1. trigonal MoZrTeO8 [P3m1], 2D form, 2 layers: HSE06@PBE theoretical smallest direct gap 5.154 eV
2. trigonal MoSeTe [P-3m1], 2D form, 3 layers: DFT (LDA) theoretical smallest direct gap 1.357 eV
3. monoclinic AlScYN3 [C2/m], (100) face, 14.4 Å film: DFT-PBE theoretical smallest direct gap 0.893 eV
4. tetragonal ThOS [P4/nmm], (100) face, 7.9 Å film: DFT-HSE06 theoretical smallest direct gap 3.224 eV [expt.: ThOS (P4/nmm): optical gap 2.22 eV (at an unstated temperature, by optical absorption, on a single crystal)]
5. LiNbO3-type TaLiO3, (11-20) face, 10.3 Å film: DFT-PBE theoretical smallest direct gap 3.530 eV [expt.: bulk TaLiO3 (R3c): smallest direct gap 4.9 eV (298 K)]
6. orthorhombic SrCsBr3 [Pnma], (100) face, 8.4 Å film: HSE06@PBE theoretical smallest direct gap 5.362 eV
7. WMo2S3Se3 [Cm], sheet, 1 layer: rev-vdW-DF2 theoretical smallest direct gap 1.687 eV
8. rhombohedral ZrCeO2S2 [R3m], 2D form, 1 layer: DFT-PBE theoretical smallest direct gap 0.966 eV
9. GaP, (110)-oriented slab, about 12 Å thick: HSE06@PBE theoretical smallest direct gap 2.492 eV
10. monoclinic GeSi2 [C2/m], (001) face, 19.2 Å film, hydrogen-capped: DFT-PBE theoretical smallest direct gap 0.843 eV
11. rhombohedral GeBi2S2Te2 [R-3m]: DFT-r2SCAN (remark: doubtful: the gap is so narrow that the bands may be crossed or inverted) theoretical smallest direct gap 0.088 eV
12. diamond cubic Si, (110) face, 9.6 Å film, hydrogen-capped: revTPSS theoretical smallest direct gap 1.036 eV [expt.: bulk Si (Fd-3m): smallest direct gap 3.4 eV (298 K, at Γ)]